First-principles data

- NaTiAs (P4/nmm, No. 129): r²SCAN largest atomic moment 1.10 μB, magnetisation 0.00 T, size of the spin polarisation at Fermi level 0.0 %, lead of parallel spins over the best other order -9 meV per magnetic atom
- NdTcB$_{2}$O$_{8}$ (P2$_{1}$/c, No. 14), no spin: r2SCAN+rVV10 density 3.93 g/cm³
- γ-FeO(OH) (Cmc2$_{1}$, No. 36): GGA-PBE volume 9 Å³/atom; vs measured: volume = 9.32 Å³/atom (diffraction)
- KBaSb$_{2}$O$_{6}$ (Fm$\bar{3}$m, No. 225): r²SCAN energy of formation -2.0 eV/atom
- HfTa$_{4}$VO$_{3}$ (Pmn2$_{1}$, No. 31): GGA-PBE density 12.76 g/cm³, energy above competing phases 145 meV/atom, cohesive energy 7.44 eV/atom, states at Fermi level 0.58 per eV per atom
- LaB$_{6}$ (Pm$\bar{3}$m, No. 221): r²SCAN density 4.73 g/cm³, energy above competing phases -183 meV/atom, cohesive energy 6.50 eV/atom, states at Fermi level 0.11 per eV per atom; vs measured: density = 4.7 g/cm³, cohesive energy = 6.249 eV per atom (atomisation enthalpy at 298 K, laser-induced fluorescence)
- serrabrancaite (MnPO$_{4}$·H$_{2}$O): r2SCAN+U density 3.13 g/cm³, energy above competing phases -45 meV/atom
- Li2CuAs (F-43m): r2SCAN+rVV10 energy of formation -0.5 eV/atom
- 1T-Ta$_{2}$CS$_{2}$: phonons alone in PBEsol, at 300 K mean free path of electrons at 300 K 4.9 nm
- CsICl$_{4}$ (I4/mcm, No. 140): GGA-PBE density 2.70 g/cm³, energy above competing phases -79 meV/atom, cohesive energy 2.21 eV/atom; vs measured: CsICl4 (phase not stated): density = 3.374 g/cm³
- gamma-Fe: r²SCAN density 7.64 g/cm³, energy above competing phases 102 meV/atom, cohesive energy 4.56 eV/atom, states at Fermi level 0.76 per eV per atom; vs measured: density = 7.65 g/cm³ (γ, fcc, high-temperature phase), cohesive energy = 95.2 kcal/mol (γ, standard sublimation enthalpy)
- HgAlCrF$_{5}$ (C2/c, No. 15): r2SCAN+U largest atomic moment 3.00 μB, magnetisation 0.00 T, lead of parallel spins over the best other order -10.9 meV per magnetic atom